TaRhTe₄ (space group Pmn2₁) by HSE → calculated band gap including spin-orbit coupling 0.00 eV
Ti₂Ta₃Mo₄ (space group P3̄m1) by r²SCAN → calculated band gap including spin-orbit coupling 0.00 eV
Sr₃TaAs₄ (space group Pnma) by r2SCAN+rVV10 → calculated band gap including spin-orbit coupling 0.00 eV
AuGa₂Te₄ (space group P4̄2m) by r2SCAN+rVV10 → calculated band gap including spin-orbit coupling 0.00 eV
WMoTeSe2S (space group P3m1) by HSE → calculated band gap including spin-orbit coupling 0.00 eV
Cu₂PdSiTe₄ (space group I4̄2m) by r2SCAN+rVV10 → calculated band gap including spin-orbit coupling 0.00 eV
Sr₂Ca₃Sn₄ (space group P2₁/c) by r²SCAN → calculated band gap including spin-orbit coupling 0.00 eV
Sr₂PtRhN₂ (space group Pmmm) by r²SCAN → calculated band gap including spin-orbit coupling 0.00 eV
Cs₂KCmI₆ (space group Fm3̄m) by r2SCAN+rVV10 → calculated band gap including spin-orbit coupling 2.61 eV
Y₃Sb₂Se (space group Immm) by r2SCAN+rVV10 → calculated band gap including spin-orbit coupling 0.00 eV
La₈Ir₃Au₃N (space group R3̄m) by r²SCAN → calculated band gap including spin-orbit coupling 0.00 eV
CeNi2Sn2 (space group P4/nmm) by r²SCAN → calculated band gap including spin-orbit coupling 0.00 eV [lab value: band gap 0 eV (CaBe2Ge2 type, a metal, no gap)]
Ag₂Sn (space group I4/mmm) by r²SCAN → calculated band gap including spin-orbit coupling 0.00 eV
Mg₂ZnSb₂ (space group Ibam) by r²SCAN → calculated band gap including spin-orbit coupling 0.00 eV
AuCu3-type USn₃ by r²SCAN → calculated band gap including spin-orbit coupling 0.00 eV [lab value: band gap 0 eV (a metal, no gap)]
Mg₃Pt₂Ag (space group P4/mmm) by r²SCAN → calculated band gap including spin-orbit coupling 0.00 eV
YbB2O4 (space group Pbcn) by r²SCAN → calculated band gap including spin-orbit coupling 0.00 eV
La5AsTe4 (space group I4/mmm) by r2SCAN+rVV10 → calculated band gap including spin-orbit coupling 0.00 eV
SrCaGa₂Sn₂ (space group P6₃/mmc) by r²SCAN → calculated band gap including spin-orbit coupling 0.00 eV
AgSnGeTe₃ (space group P2₁/m) by HSE → calculated band gap including spin-orbit coupling 0.00 eV
Ta₂Rh₂Au (space group P4/mbm) by r²SCAN → calculated band gap including spin-orbit coupling 0.00 eV
Ca₂GaBiP (space group P2₁/m) by HSE → calculated band gap including spin-orbit coupling 0.00 eV
NbRhTe₅ (space group Cmcm) by r2SCAN+rVV10 → calculated band gap including spin-orbit coupling 0.00 eV
NiThI (space group C2/m) by HSE → calculated band gap including spin-orbit coupling 0.00 eV
Ca₅Au₆ (space group Immm) by r²SCAN → calculated band gap including spin-orbit coupling 0.00 eV
Sc3IrSi3 (space group C2/m) by r²SCAN → calculated band gap including spin-orbit coupling 0.00 eV
Mn₃Pt₁₂Sb (space group P4/mmm) by r²SCAN → calculated band gap including spin-orbit coupling 0.00 eV
La₆FeTe₂ (space group P6̄2m) by r2SCAN+rVV10 → calculated band gap including spin-orbit coupling 0.00 eV
TiTeS (space group C2/m) by HSE → calculated band gap including spin-orbit coupling 0.00 eV
Hf₄NiRh (space group I422) by r²SCAN → calculated band gap including spin-orbit coupling 0.00 eV
Mg₁₅Bi (space group P6̄m2) by r²SCAN → calculated band gap including spin-orbit coupling 0.00 eV
CuTaTe2 (space group P21/m) by r²SCAN → calculated band gap including spin-orbit coupling 0.00 eV